Simulation summary

[PBEsol] SnPbSi2O8 (Pm), on the lattice of SnGeSi2O8: electron band mass = 0.40 m_0
[PBE] RuFe (P4/mmm, tetragonal), -1% uniaxial strain along [100] (remark: doubtful): computed energy gap = 0.00 eV
[PBEsol] Ru₆LaLuSi₄ (P6/mmm, hexagonal), -3% biaxial strain in the (0001) plane, other dimensions held (remark: doubtful): ΔE vs. the undeformed cell = 42.53 meV atom⁻¹
[PBE] Mo₃ZrN₄ (Cmmm, orthorhombic): density = 8.515 g/cc, mean nearest-neighbor separation = 2.161 Å, unit-cell parameter a = 5.784 Å, cell length b = 8.680 Å, lattice parameter c = 3.380 Å, ⟨d_NN⟩ (Mo site, 6-fold coordination) = 2.193 Å
[PBEsol] lithium gallate (P4/mmm, tetragonal): volume per atom = 8.3 Å3/atom [expt.: LiGaO2 (Pna21): volume = 10.75 Å³/atom (diffraction)]
[PBEsol] orthorhombic tridymite (silica) (C222₁, orthorhombic), +0.5% uniaxial strain along [100]: electron band mass = 0.55 m_0 [expt.: SiO2 (amorphous): electron mass = 0.5 m_e (film, tunnelling effective mass, thermally grown thin oxide, Fowler-Nordheim tunnelling)]
[LDA] VNbTa₄N₆ (P6̄, hexagonal), at 7.5 GPa: density of states N(E) averaged over approximately E_F ± 0.4 eV = 0.198 states/eV per atom
[r2SCAN] PbLiN (P4₂/mmc, tetragonal): density of states N(E) averaged over approximately E_F ± 0.2 eV = 0.201 states/eV per atom
[GW (G₀W₀@PBE)] AlGaO₃ (R3c, rhombohedral): computed energy gap = 5.73 eV [expt.: AlGaO3 (alloy, R-3c): band gap = 6.45 eV (film, XPS energy-loss onset)]
[vdW-DF-cx] WSnO₅ (I4mm, tetragonal), at 5 GPa: computed direct band gap = 2.240 eV
[LAK] Sr2LaTaO6 (Pmm2) (remark: doubtful: it includes the strain energy of another functional's geometry): formation energy = -3.29 eV/atom
[PBEsol] Cu2InAlTe4 (I-4): density = 5.727 g/cc, mean nearest-neighbor separation = 2.597 Å, unit-cell parameter a = 6.094 Å, lattice parameter c = 12.17 Å, ⟨d_NN⟩ (Te site, 4-fold coordination) = 2.641 Å